First-principles data

According to r²SCAN, YScIn2N4 (R3m) has a m_e* of 0.42 m0.

According to MS1, Cd4S3Se (Pmc21) (remark: doubtful: it includes the strain energy of another functional's geometry) has a formation enthalpy of -0.63 eV atom⁻¹.

At the PBEsol level, CoPtNi2 (P4/mmm) (remark: without LO-TO splitting) shows a highest-frequency Γ mode without LO–TO splitting of 252 cm⁻¹.

According to EAM (force field), Ta2MoAl8Ni (P3m1) (remark: without LO-TO splitting) has a highest-frequency Γ mode without LO–TO splitting of 428 cm⁻¹.

According to LAK, TiSiGe (Fdd2) has a density of states within about 0.2 eV of the Fermi energy of 0.337 states/eV per atom.

According to rev-vdW-DF2, Rh2CoAgAl4 (R-3m) has a density of states within about 0.2 eV of the Fermi energy of 0.518 states/eV per atom.

According to PET-OMAD-S+D3(BJ) (machine-learned potential), C14H16Ag2N6O8 (P-1) (under 2 GPa) has a wavenumber of the lowest-lying optical phonon at the Brillouin zone centre (negative if imaginary) of -39.66 cm⁻¹.

According to PBEsol, Mn4GaAl (Cmmm) has a formation enthalpy of -0.23 eV atom⁻¹.

At the PET-OMat-S (machine-learned potential) level, SrPdCoAl5 (Imm2) shows a wavenumber of the lowest-lying optical phonon at the Brillouin zone centre (negative if imaginary) of 66.72 cm⁻¹.

At the SCAN level, Cs3PSeS2 (Cm) (Cm-ordered, unlike-pair fraction 33%) (remark: doubtful: it includes the strain energy of another functional's geometry) shows a formation enthalpy of -1.11 eV atom⁻¹.

According to PBEsol, Mn2AlGa (P4/mmm) has a total magnetic moment per atom of 1.16 μB/atom.

According to SOGGA, ZrCu2Sn (P63/mmc) has a density of states within about 0.2 eV of the Fermi energy of 0.254 states/eV per atom.

At the r²SCAN level, Fe2CoPt2Ni3 (Pmmm) shows a maximum distance from Co to its first-shell neighbors of 2.605 Å.

At the r²SCAN level, Co5Ga4Al (P4/mmm) (uniaxial strain ε = -0.75% along [110]) shows a mean strain normal to the load axis of 0.212 %.

According to r²SCAN, Au2CuSn4 (R-3m) (on the lattice of Au2AgSn4) has a B_0 of 59 GPa.

At the r²SCAN level, WCrO6 (P4/nmm) (under 10 GPa) shows a density of states within about 0.4 eV of the Fermi energy of 0.120 states/eV per atom.

At the LDA level, TlCrF6 (R-3) (ε_biax = +0.75% in the (0001) plane) shows a maximum atom-resolved spin moment of 2.342 μ_B, a MAE (positive for easy axis) of -0.005 meV atom⁻¹, a magnetocrystalline anisotropy energy density (positive for an easy axis) of -0.069 MJ/m³, a local orbital moment on the most magnetic species of -0.045 μ_B, an elastic strain energy of 0.205 meV atom⁻¹ and a mean in-plane stress σ_∥ (positive = tensile) of 0.334 GPa.

At the r²SCAN level, Co5Pd3 (Pmm2) shows a density of states within about 0.2 eV of the Fermi energy of 0.658 states/eV per atom, a DOS spin polarization near E_F of -61.06 % and a maximum atom-resolved spin moment of 2.077 μ_B.

At the LDA level, V4CrMn (P4/mmm) (ε_biax = +2.4% in the (100) plane) shows a density of states within about 0.2 eV of the Fermi energy of 0.799 states/eV per atom, an elastic strain energy of 18.95 meV atom⁻¹ and a mean in-plane stress σ_∥ (positive = tensile) of 10.85 GPa.

According to HSE06, Zn4S2SeTe (Aem2) has a cell volume per atom of 22.8 Å3/atom.

According to HSE06, 14H-SiC (P3m1) has a cell volume per atom of 10.3 Å3/atom. Measurements on it find a volume of 10.35 Å³/atom (diffraction).

According to r²SCAN, LaCo2B2 (I4/mmm) has a formation enthalpy of -0.46 eV atom⁻¹.

At the r²SCAN level, KRuAlH6 (P312) shows a formation enthalpy of -0.31 eV atom⁻¹.

According to HSE06, Ti2CoIrGe2 (Pmc21) has a cell volume per atom of 14.3 Å3/atom.